First-principles data

| crystal | space group | system | method | result | observed |
|---|---|---|---|---|---|
| orthorhombic BAlAsSb | Pmm2, #25 | - | PBE+D3(BJ) | D(EF) 0.040 states/eV per atom | - |
| orthorhombic Ta2WMoS8 | Pmm2, #25 | ε_[100] = +0.8%, uniaxial | PBE+D3(BJ) | longest Ta bond length in the first coordination shell 2.461 angstrom; mean lateral strain ε_lat -0.133 % | - |
| rhombohedral Li5AsCl2 | R-3m, #166 | at a pressure of 6 GPa | DFT-PBEsol | unit-cell parameter a 4.000 angstrom; cell length c 26.45 angstrom; mass per unit volume 2.454 g/cc; mean nearest-neighbour distance 2.406 angstrom; ⟨d⟩ from the As site to its 8 NNs 2.362 angstrom | - |
| orthorhombic ordered Si0.5Sn0.5 | Pmma, #51 | (001)-plane biaxial strain: +0.75% | DFT-PBE | unit-cell parameter a 4.242 angstrom; b lattice parameter 4.333 angstrom; cell length c 6.084 angstrom; mass per unit volume 4.360 g/cc; mean nearest-neighbour distance 2.550 angstrom; shortest Sn–neighbor distance in the first coordination shell 2.633 angstrom | - |
| CoNi3Si8 | R-3m | +2% uniaxial strain along [100] | GFN1-xTB (tight binding) | strain energy -0.234 meV atom⁻¹; σ_uniaxial (tensile > 0) -0.358 GPa | - |
| orthorhombic BaZn2 | Imma, #74 | (001)-plane biaxial strain: -2% | DFT-PBE | density of states within about 0.2 eV of the Fermi energy 0.645 states/eV per atom | - |
| scotlandite (lead sulfite) | - | ε_[001] = -1%, uniaxial | DFT-PBEsol | V/N 14 Å3/atom | unstrained PbSO3 (P21/m): volume = 14.77 Å³/atom (diffraction) |
| rhombohedral ScYO3 | R3c, #161 | - | MACE-MPA-0+D3(BJ) (machine-learned potential) | frequency of the lowest Γ-point optical mode (negative values denote imaginary frequencies) 164.6 cm⁻¹ | - |